NaFeO2 (#122) by r2SCAN+U+rVV10 => volumetric mass density 3.47 g/cm^3; vs experiment: NaFeO2 (phase not stated): density 4.05 g/cm³
LiBeAs (R3m) by HSE06 hybrid DFT => calculated minimum direct band gap 2.74 eV
CaIrO4 (#13) by r2SCAN meta-GGA => volumetric mass density 6.41 g/cm^3, cohesive energy per atom 5.06 eV per atom
rock-salt LuN by r2SCAN meta-GGA => cell volume per atom 13 A^3/atom; vs experiment: volume 13.53 Å³/atom (diffraction)
TlTiSe2 (#160) by r2SCAN+rVV10 => cell volume per atom 23 A^3/atom
RbCaBi (#129) by r2SCAN meta-GGA => formation energy -0.9 eV per atom
Ti5Ni11 (#38) by r2SCAN meta-GGA => volumetric mass density 7.74 g/cm^3, energy above the convex hull of competing phases 58 meV/atom, cohesive energy per atom 5.05 eV per atom, DOS at E_F 0.73 per eV per atom
AgGaO2 (Pna21) by r2SCAN+rVV10 => cell volume per atom 13 A^3/atom; vs experiment: volume 13.59 Å³/atom (293 K, diffraction)
TlScSe2 (R-3m) by r2SCAN+rVV10 => volumetric mass density 6.59 g/cm^3, energy above the convex hull of competing phases -45 meV/atom, cohesive energy per atom 4.45 eV per atom
hexagonal Li3P (#194) by DD-RSH-CAM => calculated band gap E_g 1.7 eV
TlScTe2 (#166) by r2SCAN meta-GGA => magnetization M 0.0 μ_B/atom
SrIBr (#129) by PBE0 => calculated minimum direct band gap 5.45 eV, volumetric mass density 4.63 g/cm^3, energy above the convex hull of competing phases 43 meV/atom; vs experiment: SrIBr (Pnma): optical gap 5.7 eV (78 K)
VFeNi6 (#225) by r2SCAN+rVV10 => formation energy -0.1 eV per atom
AgCuF5 (#2) by HSE06 hybrid DFT => cell volume per atom 14 A^3/atom
Pa2UAl (P42/mmc) by r2SCAN meta-GGA => calculated band gap E_g 0.0 eV
CuVO3 (#15) by DFT (PBE) => cell volume per atom 64 A^3/atom
Tl2HfBr6 (#225) by DFT (PBE) => magnetization M 0.0 μ_B/atom
Hf2Rh (#140) by DFT (PBE) => magnetization M 0.0 μ_B/atom
Li2BeS2 (#115) by DFT (PBE) => K_0 61 GPa
ZrNi2Se (P63/mmc) by DFT (PBE) => magnetization M 0.0 μ_B/atom
Rb2NiPtF6 (#123) by r2SCAN+U => volumetric mass density 5.88 g/cm^3
KRhO3 (#221) by r2SCAN meta-GGA => cell volume per atom 12 A^3/atom
NaRuO2 (#227) by r2SCAN meta-GGA => maximum magnetic moment on an individual atom 0.69 μB, saturation magnetic polarisation J_s 0.27 T, absolute value of the spin polarization at E_F 100 %, energy by which FM order is favored over the best competing order 50 meV per magnetic atom
Mg7Ag (Fm-3m) by r2SCAN meta-GGA => cell volume per atom 21 A^3/atom
Eu3Ir4Ge4 (#217) by r2SCAN meta-GGA => formation energy -0.8 eV per atom
Ca3C3Cl2 (#12) by r2SCAN+rVV10 => formation energy -1.2 eV per atom
Ba2NiFeO6 (R-3m) by HSE06 hybrid DFT => HSE06 band gap 1.91 eV
MgIn2F4 (#139) by DD-r2SCANH with spin-orbit coupling => calculated band gap E_g 4.1 eV
Na2Mn3S4 (#121), transition: Curie by r2SCAN fit to orders => Weiss temperature θ from a fit to spin-configuration energies -1774 K, width of the magnon spectrum from mapping the energies of magnetic orders onto a spin model 250 meV
Li5ReN4 (#59) by r2SCAN meta-GGA => cell volume per atom 11 A^3/atom
K2Fe2O(BO3)2 (#150) by r2SCAN meta-GGA => formation energy -2.2 eV per atom
EuNi5InAs2 (P4/mmm) by DFT (PBE) => cell volume per atom 15 A^3/atom